{"formula": "TiZrAl₄O₁₀", "sg": "Amm2, no. 38", "xc": "DFT-PBEsol", "hole eff. mass (directional harmonic avg.) [m_e]": 1.084, "Hill shear modulus [GPa]": 87.78, "E_VRH [GPa]": 226.7, "isotropic Poisson ratio (VRH)": 0.291, "longitudinal sound velocity vl (polycrystalline) [km s⁻¹]": 8.663}
{"formula": "SrO2", "sg": "C2/c", "case": "at 7.5 GPa", "xc": "DFT-PBEsol", "volume per atom [Å³/atom]": 13, "experiment": "SrO2 (I4/mmm) at ambient pressure: volume 13.76 Å³/atom (diffraction)"}
{"formula": "HgZnSeS", "sg": "Cc", "case": "+1.2% uniaxial strain along [010]", "xc": "DFT-r2SCAN", "remark": "without LO-TO splitting", "highest optical phonon frequency at Γ [cm-1]": 303}
{"formula": "NiZn₂ScB", "sg": "P4/mmm, no. 123", "xc": "DFT (LDA)", "remark": "doubtful: it includes the strain energy of another functional's geometry", "formation enthalpy [eV per atom]": -0.1}